1. ordered Pb2CdSe2.5Te0.5 [P-3m1], (0001) plane strained biaxially by +1.5%: DFT-PBEsol V/N 27.4 A^3/atom
2. eta-Sn4Au [Ccce]: MACE-MPA-0 (machine-learned potential) V/N 26.2 A^3/atom [lab value: Sn4Au (Aea2): volume 24.84 Å³/atom (diffraction)]
3. intermetallic MnPtNi4 [P2/m]: DFT-r2SCAN V/N 11.9 A^3/atom
4. ordered In0.5Ga0.25Al0.25P [P-4m2]: DFT-PBEsol V/N 22.7 A^3/atom
5. Ta4NbVN6 (tantalum niobium vanadium nitride) [P-6]: DFT (LDA) V/N 10.7 A^3/atom
6. hexagonal Mn3Ge [P63/mmc], -2.25% uniaxial strain along [0001]: MACE-MPA-0 (machine-learned potential) V/N 11.7 A^3/atom
7. RbYS2 [P63/mmc], +1.5% biaxial strain in the (10-10) plane: DFT-r2SCAN V/N 28.0 A^3/atom [lab value: unstrained RbYS2 (R-3m): volume 26.95 Å³/atom (302 K, diffraction)]
8. Al4MgAs4Se [R3m]: DFT-HSE06 V/N 23.6 A^3/atom
9. InAgGeSe4 [I-4], [001] axis strained uniaxially by +1.5%: DFT-HSE06 V/N 27.1 A^3/atom
10. Pb2GeSn [R-3m]: PET-MAD-S 1.6 (machine-learned potential) V/N 35.3 A^3/atom
11. CdThNAs [R-3m], [11-20] axis strained uniaxially by +1.5%: revPBE0+SOC V/N 21.2 A^3/atom
12. Ta5Pd [Cmmm]: HSE03 V/N 17.4 A^3/atom
13. Pb2CuAuO4 [P4/mmm]: mBEEF V/N 15.7 A^3/atom
14. intermetallic MgPt2Al [I4/mmm]: vdW-DF3-opt1 V/N 14.7 A^3/atom
15. Ca5NbO6 (calcium niobium oxide) [C2/m], [100] axis strained uniaxially by -1.2%: DFT-HSE06 V/N 13.0 A^3/atom
16. gallium(III) phosphate (GaPO4) [I-4]: PBEsol+D3 (remark: doubtful: it relaxed to a cell whose proportions differ from the given one's by over 8%) V/N 13.5 A^3/atom [lab value: GaPO4 (P3121): volume 12.60 Å³/atom (173 K, diffraction)]
17. zinc monoxide (ZnO) [F-43m], (110) plane strained biaxially by +0.8%: Tersoff (force field) V/N 11.9 A^3/atom [lab value: unstrained ZnO (P63mc): volume 11.90 Å³/atom (293 K, diffraction)]
18. BiAl5As2Se3 [Pmm2]: DFT (LDA) V/N 24.7 A^3/atom
19. Sr3PbS4 (strontium lead sulfide) [P4/mmm]: DFT (LDA) V/N 25.6 A^3/atom
20. intermetallic Au2AgZn [P4/mmm], at 12 GPa: r2SCAN+SOC V/N 15.2 A^3/atom
21. Ta2W3N5 (tantalum tungsten nitride) [P-6m2]: PET-OMat-S (machine-learned potential) V/N 10.6 A^3/atom
22. NaMgAs (sodium magnesium arsenide) [P4/nmm]: DFT-HSE06 V/N 22.9 A^3/atom [lab value: volume 23.18 Å³/atom (diffraction)]
23. ZnGa2GeN4 [I-4]: r2SCAN+D3(BJ)-ATM V/N 11.3 A^3/atom
24. Mg2Pt6C [Fm-3m]: DFT-HSE06 V/N 14.5 A^3/atom